DFT results

Q: What does optB88-vdW give for Si (space group I4/mmm)?
A: The cell volume per atom is 15.6 Å3/atom.
When Si (Fd-3m) is measured, the volume is 20.02 Å³/atom (diffraction).